Computed values

## BaPd3Zn2 (space group P6/mmm)
r2SCAN results
Ba 5d contribution to N(E_F) in states per eV per Ba atom: 0.38
Pd 4d contribution to N(E_F) in states per eV per Pd atom: 0.10
Zn 3d contribution to N(E_F) in states per eV per Zn atom: 0.006

## orthorhombic F4Pt (space group Fdd2, orthorhombic)
HSE06 results
theoretical minimum direct band gap: 3.45 eV
theoretical band gap with SOC: 3.34 eV
theoretical lowest direct bandgap including spin-orbit interaction: 3.34 eV

## trigonal CrHoO6Te (space group P-31c, trigonal)
HSE06 results
remark: 4f moments left out
maximum absolute local magnetic moment on Cr (atomic-sphere integration): 2.45 μB

## triclinic C17H12O5 (space group P-1, triclinic)
r2SCAN+rVV10 results
average C Bader charge: 0.29 e
average H Bader charge: 0.09 e
average O Bader charge: -1.19 e

## triclinic C11H9N3O (space group P-1, triclinic)
r2SCAN with spin–orbit coupling results
valence-band spin splitting Δ_v: 0.00 meV
valence-band spin-splitting coefficient α: 0.00 eV Å
conduction-band spin splitting: 0.00 meV
conduction-band spin-splitting constant α: 0.00 eV Å

## HfTi3Bi3 (space group R-3)
r2SCAN results
avg. Bader vol. (Hf): 17.4 Å^3
avg. Bader vol. (Ti): 15.5 Å^3
avg. Bader vol. (Bi): 35.1 Å^3

## monoclinic La2O9Ti3 (space group P2_1, monoclinic)
r2SCAN results
B/G ratio: 2.83
speed of longitudinal sound waves: 5.11 km/s
transverse elastic wave velocity v_t: 2.50 km/s
average sound speed v_avg: 2.81 km/s
Debye temperature (Θ_D): 346 K
glass limit of κ_lat: 0.96 W/(m K)

## orthorhombic CuHfKS3 (space group Cmcm, orthorhombic)
HSE06 results
theoretical minimum direct band gap: 1.69 eV
theoretical band gap with SOC: 1.64 eV
theoretical lowest direct bandgap including spin-orbit interaction: 1.69 eV
measured: band gap 1.7 eV (powder, diffuse reflectance), optical gap 1.7 eV (roughly, at an unstated temperature, by diffuse reflectance, on a powder)

## hexagonal S8SnTa3 (space group P6_3mc, hexagonal)
HSE06 results
theoretical band gap with SOC: 0.00 eV

## cubic BaLaLiO6Te (space group F-43m, cubic)
r2SCAN results
zz component of the Li electric-field-gradient tensor in its principal axis system: 0.00 ×10²¹ V/m²
zz component of the Ba electric-field-gradient tensor in its principal axis system: 0.00 ×10²¹ V/m²
zz component of the La electric-field-gradient tensor in its principal axis system: 0.00 ×10²¹ V/m²
zz component of the Te electric-field-gradient tensor in its principal axis system: 0.00 ×10²¹ V/m²
zz component of the O electric-field-gradient tensor in its principal axis system: 8.53 ×10²¹ V/m²
quadrupole asymmetry parameter for oxygen: 0.62

## triclinic Au2K2S4Sn (space group P-1, triclinic)
HSE06 results
theoretical minimum direct band gap: 2.91 eV
theoretical band gap with SOC: 2.61 eV
theoretical lowest direct bandgap including spin-orbit interaction: 2.83 eV
measured: band gap 2.75 eV (triclinic)

## orthorhombic C8H3F2NO (space group P2_12_12_1, orthorhombic)
r2SCAN+rVV10 results
electron effective mass m_e* along the b direction: 3.0 m0
electron effective mass along a: 10 m0

## triclinic I3O9Tl2 (space group P-1, triclinic)
r2SCAN results
energy separation between the two highest valence bands: 0.12 eV

## rhombohedral Au4Mg2YZn (space group R-3m, rhombohedral)
r2SCAN results
real permittivity ε′ at 633 nm: -11
imaginary part of the dielectric constant at a wavelength of 633 nm: 17

## rhombohedral Co8Nb3Zn (space group R3m, rhombohedral)
r2SCAN results
ΔH_f: -0.05 eV per atom

## triclinic C17H18BrO2P (space group P-1, triclinic)
r2SCAN+rVV10 results
per-atom electron population of the occupied O(2p) states: 4.9
centroid of the occupied O 2p PDOS (E_VBM = 0): -2.50 eV
per-atom electron population of the occupied Br(4p) states: 5.0
centroid of the occupied Br 4p PDOS (E_VBM = 0): -1.96 eV